First-principles data

With r2SCAN, we obtain for Zn2CdC3N6 in C2/m a mass density of 4.406 g cm⁻³, a ⟨dNN⟩ of 1.480 Å, an a-axis lattice constant of 5.786 Å, a lattice parameter b of 10.02 Å, a c of 5.099 Å and a conventional-cell β of 112.2 degrees.

Calculations on NaGaSe2 in I-42d with AM05+SOC (remark: doubtful: it includes the strain energy of another functional's geometry) yield a formation energy per atom of -0.84 eV/atom.

With HSE06, we obtain for Li2AgBiS4 in I-42m (remark: doubtful: it includes the strain energy of another functional's geometry) a formation energy per atom of -0.55 eV/atom.

With MS0, we obtain for InSnCu4 in F-43m a V/N of 14.7 Å3/atom.

With PBEsol, we obtain for ordered Sr0.5Ba0.5S0.5Se0.5 in R3m a computed direct band gap of 2.288 eV.

Calculations on Ti2RuZn in P4/mmm (+2% uniaxial strain along [001]) with HSE06 (remark: without LO-TO splitting) yield an ω_max(Γ) of 310 1/cm.

With B3LYP, we obtain for K2ZnGeCl6 in R3 a computed direct band gap of 5.253 eV.

With PET-OMat-S (machine-learned potential), we obtain for VOsPt2 in P4/mmm a V/N of 14.6 Å3/atom.

With PET-OMat-S (machine-learned potential), we obtain for B4P2BiSb in P-4m2 a GH of 93.50 GPa, a Young's modulus E in the Hill approximation of 220.1 GPa, a stiffness matrix element C11 of 250.7 GPa, a stiffness matrix element C12 of 30.80 GPa, a stiffness matrix element C13 of 59.87 GPa and a stiffness matrix element C33 of 219.0 GPa.

Calculations on BaRhCu2 in R-3m with BEEF-vdW yield a formation energy per atom of -0.15 eV/atom.

Calculations on MoSnO4 in P213 with PBEsol yield a V/N of 16.0 Å3/atom.

Calculations on Pb3ZnS3Te in Pm with rMS-RPBEl yield a V/N of 33.2 Å3/atom.

With PBEsol+DMFT, we obtain for LuCoBN in P4/nmm (on the lattice of YCoBN) a computed VBM–CBM gap of 0.00 eV.

With PET-MAD-S 1.6 (machine-learned potential), we obtain for GeSi4C5 in P3m1 (remark: without LO-TO splitting) an ω_max(Γ) of 905 1/cm.

Calculations on NaHS in P21/m with HSE06 yield a computed VBM–CBM gap of 4.41 eV.

With PBEsol, we obtain for Cs2K2ZnP2 in R-3m (+0.75% biaxial strain in the (11-20) plane) (remark: doubtful) an ε∞ (isotropic average) of 5.051 and a n_avg (long-wavelength limit, mean over directions) of 2.247.

With HSE06, we obtain for NiAuAg2 in R3m a computed VBM–CBM gap of 0.00 eV.

With PET-MAD-S 1.6 (machine-learned potential), we obtain for ordered Ga0.75Al0.25P0.5As0.5 in R3m (+2% biaxial strain in the (11-20) plane) a V/N of 22.2 Å3/atom.

Calculations on montroydite (HgO) in Pnma with HSE06+D3 yield a computed VBM–CBM gap of 2.59 eV. As measured, HgO (Pnma) has a band gap of 2.2 eV (at an unstated temperature).

With HSE06, we obtain for MgTaRu2 in Fm-3m a density of states N(E) averaged over approximately EF ± 0.2 eV of 0.547 states/eV per atom and a Fermi-surface average of vF of 5.254 10⁵ m/s.

Calculations on BaPb3O4 in I4mm (+0.75% uniaxial strain along [100]) with r2SCAN yield a static k value of 16.8.

With PET-OMat-S+D3(BJ) (machine-learned potential), we obtain for ordered Ba0.8Ca0.2Te in I4/mmm a formation energy per atom of -1.73 eV/atom.

Calculations on Y3As2Bi in P-3m1 with HISS yield a computed VBM–CBM gap of 0.00 eV.

With r2SCAN+D3(BJ)-ATM, we obtain for CsBi2F7 in Cmmm a lowest zone-center optical phonon frequency (negative if imaginary) of -74.57 1/cm, an ε∞ (isotropic average) of 2.738 and a n_avg (long-wavelength limit, mean over directions) of 1.655.